{"compound": "In31HfTe16S32", "space_group": "P1", "system": "(01-1) surface", "method": "r2SCAN+rVV10", "specific surface energy [J/m^2]": 0.50}
{"compound": "Zr8C3N4", "space_group": "C2/m", "system": "dilute Bi solute", "method": "r²SCAN", "solution energy of Bi [eV]": 5.44, "Bi solution enthalpy at saturation [eV]": 5.98, "relaxation volume of the Bi solute [Å^3]": 8.0}
{"compound": "Li₂ZnSnS₄", "space_group": "Pc", "method": "HSE", "theoretical direct band gap [eV]": 3.37, "theoretical band gap with SOC [eV]": 3.35, "observed": "band gap 2.87 eV (powder, diffuse reflectance)"}
{"compound": "Ca₂Ag₁₂Al₅(101̄1) surface", "space_group": "R3̄m", "method": "the study of adsorption in HSE06 (starting from r2SCAN's structures)", "Ead of S using HSE06 [eV]": -2.053}
{"compound": "BiMg₃Cr₈F₄₈", "space_group": "P1", "method": "r2SCAN+U+rVV10", "remark": "the magnetic order is undecided", "net magnetization [μ_B/atom]": 0.15}
{"compound": "Hf3O", "space_group": "R-3c", "method": "r²SCAN", "V/N [A^3/atom]": 17.1}
{"compound": "ZrAuGa₂", "space_group": "P4/mmm", "system": "neutral vacant gallium site, Ga-rich limit", "method": "GGA-PBEsol", "energy of formation [eV]": 1.77}
{"compound": "τ-MnAl", "space_group": "P4/mmm", "system": "(101) surface", "method": "BEEF-vdW, on RPBE's structures", "BEEF-vdW adsorption energy of COOH [eV]": -1.10, "ΔE(*COOH) − ΔE(*HCOO) from DFT with BEEF-vdW [eV]": 0.63, "BEEF-vdW adsorption energy of HCOO [eV]": -1.73}
{"compound": "nickel(II) selenite", "space_group": "Pnma", "method": "r2SCAN+U", "theoretical bandgap [eV]": 3.38}
{"compound": "WRu₅(112̄1) surface", "space_group": "P6̄2m", "method": "the study of adsorption in the RPA (on RPBE's orbitals and structures)", "energy of on-top CO relative to the most favourable alternative site in the random-phase approximation [eV]": 0.24}
{"compound": "Li₂HgSiO₄(001) surface", "space_group": "I4̄2m", "method": "band alignment in G0W0 (on r2SCAN's bands)", "G0W0 ionization potential of the most stable surface [eV]": 5.83, "electron affinity χ of the lowest-energy surface from G_0W_0 [eV]": 2.34}
{"compound": "Zr₃GeO₈", "space_group": "I4̄2m", "method": "HSE", "net magnetization [μ_B/atom]": 0.00}
{"compound": "ScReSi", "space_group": "Pnma", "method": "r²SCAN", "K0 [GPa]": 182}
{"compound": "LuInO3", "space_group": "P63cm", "method": "an optimally tuned hybrid (PBE-based)", "tuned SR EXX fraction [%]": 26.7, "Wannier function spread (tuning orbital) [Å²]": 1.15}
{"compound": "B2 ZrZn(110) surface", "method": "r²SCAN", "remark": "on (110), next to Zr", "kinetic barrier to dissociation of surface-bound NH₃ with the r2SCAN meta-GGA [eV]": 0.76, "energy of the NH₃ dissociation transition state with the r2SCAN functional [eV]": -0.377}
{"compound": "FeZn₂", "space_group": "I4/mmm", "method": "r²SCAN", "maximum magnetic moment on an individual atom [Bohr magnetons]": 2.80, "saturation magnetic polarisation Js [T]": 0.77, "absolute value of the spin polarization at EF [%]": 33, "min(E_non-FM) − EFM [meV per magnetic atom]": 22}
{"compound": "LiMg₆Cu", "space_group": "I4/mmm", "method": "r²SCAN", "formation energy from the elements [eV atom⁻¹]": -0.04}
{"compound": "MgIn₂SnAs₄", "space_group": "I4̄2m", "system": "interstitial zinc atom", "method": "a hydrogen-like model (on r2SCAN+rVV10's band mass)", "remark": "a hydrogen-like estimate", "HSE06 donor charge transition level below the conduction band minimum [eV]": 0.01, "deepest defect transition level measured from the nearer of the VBM and CBM (HSE06) [eV]": 0.02}
{"compound": "Ni₆AlGe", "space_group": "Fm3̄m", "system": "elements: metals", "method": "r²SCAN", "minimum site-exchange energy of two unlike atoms [eV]": -0.18}
{"compound": "SrRh₄As₃", "space_group": "Pnma", "method": "r²SCAN", "formation energy from the elements [eV atom⁻¹]": -0.74}
{"compound": "Ba24Hf5ReO36", "space_group": "P-3", "method": "r2SCANh", "V/N [A^3/atom]": 18.1}
{"compound": "NiCrTe₄", "space_group": "P2/m", "method": "r2SCAN+rVV10", "interlayer slip barrier per unit area [meV/Å²]": 5.60, "sliding energy barrier (higher value if there are two interlayer gaps) [meV/Å²]": 5.60}
{"compound": "ScAlCO", "space_group": "P63mc", "method": "HSE", "V/N [A^3/atom]": 11.5, "observed": "ScAlCO (R-3m): volume 11.55 Å³/atom (293 K, diffraction)"}
{"compound": "neodymium pyrosilicate", "space_group": "Fd3̄m", "method": "r²SCAN", "modulus of elasticity in shear [GPa]": 120, "Young's modulus [GPa]": 305, "observed": "Nd2Si2O7 (type A, P41): Young's modulus 153 GPa (ceramic, 300 K, nanoindentation)"}
{"compound": "caesium silver bismuth chloride double perovskite(221) surface", "space_group": "Fm3̄m", "method": "r2SCAN+rVV10", "specific surface energy [J/m^2]": 0.33}
{"compound": "ordered BaMg₀.₁₂₅Zn₁.₈₇₅O₃(111) surface", "space_group": "Fmm2", "method": "r²SCAN", "specific surface energy [J/m^2]": 0.93}
{"compound": "ThFe₄Co", "space_group": "P6̄m2", "method": "r²SCAN", "K0 [GPa]": 137}
{"compound": "Ba2TiO4", "space_group": "P21/c", "method": "r²SCAN", "equilibrium crystal shape (ECS) elongation": 1.051, "ECS flatness": 1.02, "fractional area of the dominant set of symmetry-equivalent faces on the Wulff polyhedron [%]": 20, "Wulff-shape surface energy Σγ_hkl A_hkl/ΣA_hkl [J/m^2]": 0.70, "nanoparticle formation energy (size 5 nm) [eV atom⁻¹]": -3.188, "sphericity of the Wulff shape": 0.95}
{"compound": "YAuTe2", "space_group": "Cm", "method": "r2SCAN+rVV10", "formation energy from the elements [eV atom⁻¹]": -1.03}
{"compound": "Ra₅Si₂N₆", "space_group": "P2₁2₁2₁", "method": "G0W0 with spin-orbit coupling", "theoretical bandgap [eV]": 1.80}
{"compound": "σ-Nb₂Al", "method": "r2SCAN+rVV10", "V/N [A^3/atom]": 17.0}
{"compound": "CuCd₂GaTe₄", "space_group": "I4̄2m", "method": "derived from a search for surface states (r2SCAN)", "remark": "may differ on a face or cut of like energy", "surface-to-bulk band gap ratio (semilocal DFT) [%]": 100}